DFT results

At the PBE level, an atomically thin sheet of rhenium silver chloride ReAg2Cl6 (R-3) (1L) shows a largest local spin magnetic moment μ_spin of 2.587 μ_B.
At the LDA level, the (001) surface plane of europium sulfide EuS (Fm-3m) (11.4 Å slab) shows a largest local spin magnetic moment μ_spin of 6.745 μ_B.
At the r2SCAN level, the titanium zirconium vanadium oxide Ti2ZrVO8 (C222) shows a largest local spin magnetic moment μ_spin of 0.768 μ_B.
At the r2SCAN level, the calcium titanium manganese oxide Ca2TiMn2O8 (C2/m) shows a largest local spin magnetic moment μ_spin of 2.459 μ_B.
At the HSE06+D3(BJ) level, the (100) surface plane of vanadium niobium oxide VNbO4 (Imm2) (3.9 Å slab) shows a largest local spin magnetic moment μ_spin of 1.317 μ_B.
At the PBEsol level, HfCoSi (F-43m) shows a largest local spin magnetic moment μ_spin of 0.414 μ_B.
According to PBE, As2CrKS7 (C2) has a largest local spin magnetic moment μ_spin of 2.543 μ_B.
Experiment gives CoO3Ti (R-3) an ordered moment of 3.08 μB (for Co, at 1.5 K, by neutron diffraction, on a powder). According to HSE06, ilmenite-type CoO3Ti has a largest local spin magnetic moment μ_spin of 2.575 μ_B.